DFT results

half-Heusler YNiSb, +1.2% biaxial strain in the (001) plane
functional: DFT (PBEsol)
theoretical band gap: 0.21 eV

ordered Zr0.5Ti0.5O2 (I-4m2)
functional: DFT (PBE)
remark: doubtful: the cell and its end members may not have kept one structure
energy of mixing from TiO2 and ZrO2 in the I41/amd structure: 24.52 meV/atom

RbLaS2 (R-3m)
functional: DFT (PBEsol)
lattice constant a: 4.267 Å
lattice constant c: 22.63 Å
density: 4.028 g/cm³
mean distance to the nearest neighbour: 3.002 Å
experiment: a = 4.292, c = 22.89 Å (α-NaFeO2 type, X-ray diffraction)

cubic cadmium(II) selenide (F-43m), -2.4% uniaxial strain along [001]
functional: DFT (PBEsol)
volume: 28.1 Å³/atom
experiment: unstrained CdSe (P63mc): volume = 28.05 Å³/atom (diffraction)

L12 AuCu3
functional: DFT (PBE)
volume: 13.5 Å³/atom
experiment: volume = 13.08 Å³/atom (diffraction)

xenotime yttrium orthophosphate (I41/amd)
functional: DFT (PBEsol)
remark: without LO-TO splitting
highest zone-center phonon frequency: 1031 cm-1
experiment: highest zone-centre phonon = 1058 cm⁻¹ (Raman)

LiBaBi (P63/mmc)
functional: DFT-LDA
bulk modulus: 33 GPa

cubic dimagnesium silicide
functional: DFT (PBEsol)
longitudinal speed of sound in a polycrystal: 7.681 km/s
transverse speed of sound in a polycrystal: 4.819 km/s
elastic Debye temperature: 572.3 K
experiment: Debye temperature = 398 K

copper aluminum telluride (I-42d)
functional: PET-OMAD-S (machine-learned potential)
volume: 27.0 Å³/atom

cubic aluminium antimonide, at 4 GPa
functional: HSEsol
theoretical band gap: 1.65 eV
experiment: AlSb (F-43m) at ambient pressure: band gap = 1.58 eV (indirect)

RuCoSi2 (P4/mmm)
functional: DFT (r2SCAN)
density of states within about 0.2 eV of the Fermi level: 0.423 states/eV per atom
mean Fermi velocity: 4.058 10⁵ m/s
Drude plasma energy (mean over directions): 4.398 eV
Drude plasma energy (in the basal plane): 4.866 eV
Drude plasma energy (along c): 3.264 eV
resistivity times mean free path, ρλ (mean over directions): 13.03 10⁻¹⁶ Ω m²

hcp elemental silver
functional: DFT (PBE)
density of states within about 0.2 eV of the Fermi level: 0.295 states/eV per atom
mean Fermi velocity: 13.01 10⁵ m/s

PtCoNiAl3 (P4mm)
functional: DFT (r2SCAN)
bulk modulus: 194 GPa

cubic boron nitride, +1% biaxial strain in the (111) plane
functional: HSE06@PBE
theoretical band gap: 5.81 eV
experiment: unstrained BN (cubic, F-43m): band gap = 6.0 eV (uncertainty 0.5 eV, X-ray emission spectra)

InAuPdSn (P3m1)
functional: PET-MAD-S 1.6 (machine-learned potential)
elastic constant C44: 44.30 GPa
Poisson's ratio (Hill average): 0.379

RhCuAg2 (P4/mmm)
functional: DFT-LDA
remark: doubtful: it includes the strain energy of another functional's geometry
formation energy: 0.22 eV/atom

YAlN2 (P3m1), at 3 GPa
functional: DFT (PBEsol)
theoretical smallest direct gap: 2.513 eV

ordered Na0.25Li0.75H (Pm-3m)
functional: PET-OMAD-S (machine-learned potential)
elastic Debye temperature: 724.8 K

γ-cuprous bromide (F-43m), at 2 GPa
functional: PBE+D3
volume: 22.0 Å³/atom
experiment: CuBr (F-43m) at ambient pressure: volume = 23.09 Å³/atom (diffraction)

ordered AlSb0.25P0.75 (P-43m)
functional: DFT (PBE)
volume: 23.0 Å³/atom

CuAl2-type AgIn2, at 2 GPa
functional: PET-OMAD-S (machine-learned potential)
volume: 21.1 Å³/atom
experiment: AgIn2 (I4/mcm) at ambient pressure: volume = 22.17 Å³/atom (diffraction)

Hf2Au (I4/mmm), +2.4% biaxial strain in the (001) plane
functional: PET-OMAD-S (machine-learned potential)
energy relative to the unstrained cell: 4.086 meV/atom
mean in-plane stress, positive in tension: 1.421 GPa

rock-salt lithium chloride, at 2 GPa
functional: DFT (PBEsol)
lattice constant a: 4.991 Å
density: 2.264 g/cm³
mean distance to the nearest neighbour: 2.496 Å
shortest distance from Li to its first shell of neighbours: 2.496 Å
longest distance from Li to its first shell of neighbours: 2.496 Å
change in volume: -4.753 %
experiment: LiCl (Fm-3m) at ambient pressure: a = 5.14 Å (300 K), density = 2.07 g/cm³ (theoretical density)

half-Heusler titanium cobalt antimonide (F-43m), at 4 GPa
functional: DFT (r2SCAN)
lowest optical phonon at the zone centre (negative if imaginary): 247.0 cm⁻¹

W5Ti3 (R32)
functional: DFT (PBEsol)
volume: 15.9 Å³/atom

rock-salt titanium monocarbide
functional: DFT (PBEsol)
Poisson's ratio (Hill average): 0.217
longitudinal speed of sound in a polycrystal: 10.16 km/s
transverse speed of sound in a polycrystal: 6.109 km/s
elastic Debye temperature: 937.4 K
experiment: Poisson's ratio = 0.188 (NaCl type, ceramic, 296 K, hot pressed, porosity below 2%), longitudinal speed of sound = 10.09 km/s (ceramic, 96% dense, pulse-echo ultrasonic), transverse speed of sound = 6.1 km/s (ceramic, 96% dense, pulse-echo ultrasonic), Debye temperature = 845 K (calorimetric)

rhodium(IV) oxide (P42/mnm)
functional: DFT (r2SCAN)
volume: 10.4 Å³/atom

caesium auride (Pm-3m), -3.6% uniaxial strain along [001]
functional: DFT (PBEsol)
hole mass (harmonic mean over directions): 0.128 m_e
energy relative to the unstrained cell: 2.151 meV/atom
uniaxial stress, positive in tension: -0.513 GPa

Al2BP3 (I-4m2), -1% uniaxial strain along [100]
functional: optB86b-vdW
hole mass (harmonic mean over directions): 0.343 m_e

calcium acetylide-I (I4/mmm), at 15 GPa
functional: PET-OMAD-S+D3(BJ) (machine-learned potential)
volume: 12.6 Å³/atom
experiment: CaC2 (P-1) at ambient pressure: volume = 16.32 Å³/atom (diffraction)

Ga2AlP2As (Cm)
functional: PET-OMat-S+D3(BJ) (machine-learned potential)
elastic Debye temperature: 404.9 K

alpha-caesium chloride, at 3 GPa
functional: DFT (r2SCAN)
theoretical band gap: 5.76 eV
experiment: CsCl (CsCl type, Pm-3m) at ambient pressure: band gap = 8.3 eV (mostly low-temperature values)